DFT results

We ran r2SCAN+U on CoLa2O4 [P42/ncm, #138] and found that its V/N is 13.9 Å3/atom. Experimentally, CoLa2O4 (Cmce) has a volume of 13.50 Å³/atom (diffraction).
We ran r²SCAN on Bi3InO16Ta4 [P1, #1] and found that its bulk modulus B is 126 GPa.
When AlCsF4 [P-62m, #189] is calculated with HSE, the calculated lowest direct bandgap is 9.51 eV.
We ran HSE06, on the structure from r2SCAN+U on Gd2MoO6 [I41/acd] and found that its optical dielectric constant is 4.13.
We ran r²SCAN on Sr3GaN3 [P63/m] and found that its frequency of the lowest-lying optical mode is 104 cm⁻¹ and its wavenumber span over which the real part of the dielectric function ε_1 is negative, within 770 to 1250 cm⁻¹ is 0 cm⁻¹.
When Sr2HfO4 [P42/ncm] is calculated with r²SCAN, the shear modulus G is 64 GPa and the Young's modulus E is 165 GPa.
When Al12Mo [Im-3, #204] is calculated with r2SCAN, with independent particles, the imaginary part of the film's refractive index at 248 nm is 3.25 and the n (film, λ = 248 nm) is 1.03.
When ScInSe3 [Cmc21] is calculated with r2SCAN+rVV10, without spin-orbit coupling, over all directions, the average electron effective mass is 0.50 m_0.